BiSF [P3m1] / r2SCAN / calculated lowest direct band-gap energy E_dir: 1.832 eV
ordered Hg0.8Mg0.2Se0.8Te0.2 [Imm2, #44] / HSEsol / calculated lowest direct band-gap energy E_dir: 0.233 eV
C2H4Sb4 [Cc, #9] / HLE17 / calculated lowest direct band-gap energy E_dir: 1.630 eV
C4H12F4O2S2Sn2 [P-1], at 6 GPa / HISS+SOC / calculated lowest direct band-gap energy E_dir: 5.666 eV
MgV2O2F8 [C2/m, #12] / CAM-B3LYP / calculated lowest direct band-gap energy E_dir: 8.864 eV
C10H7F2NO3S [P-1, #2] / DD-RSH-CAM / calculated lowest direct band-gap energy E_dir: 6.379 eV
W2Mo2S5Te3 [P3m1], -2.4% uniaxial strain along [11-20] / HSE06+D3(BJ) / calculated lowest direct band-gap energy E_dir: 1.099 eV
YAgSe2 [P-421m, #113] / HSE06 / calculated lowest direct band-gap energy E_dir: 1.879 eV
tetragonal perovskite SrZrO3, pressure: 3 GPa / HSE06 / calculated lowest direct band-gap energy E_dir: 5.383 eV
Sr3Ga2Cu2O5Se2 [I4/mmm, #139] / HSE06 / calculated lowest direct band-gap energy E_dir: 1.097 eV
In2CaF4 [I4/mmm] / HSE06 / calculated lowest direct band-gap energy E_dir: 2.800 eV / 50th-percentile optical transition energy: 3.914 eV
C2H7NS [Cc, #9], pressure: 1.5 GPa / SCAN / calculated lowest direct band-gap energy E_dir: 4.177 eV
BN [P-6m2], +2% uniaxial strain along [1-100] / DD-r2SCANH / calculated lowest direct band-gap energy E_dir: 6.798 eV [lab value: BN (hexagonal (h-BN), P63/mmc): smallest direct gap = 6.45 eV (film, doped, 300 K, photocurrent excitation spectroscopy)]
K2Li2HfS4 [C2/m, #12], +1.12% [010]/[001] shear strain / DD-RSH-CAM / calculated lowest direct band-gap energy E_dir: 3.214 eV
cubic BAs / GLLB-SC / calculated lowest direct band-gap energy E_dir: 3.858 eV [lab value: smallest direct gap = 4.12 eV (zinc blende, 300 K, spectroscopic ellipsometry)]
InGaZnO4 [R3m], +1.5% biaxial strain in the (11-20) plane / r2SCAN / calculated lowest direct band-gap energy E_dir: 1.586 eV [lab value: unstrained InGaZnO4 (R-3m): band gap = 3.27 eV (powder, optical gap)]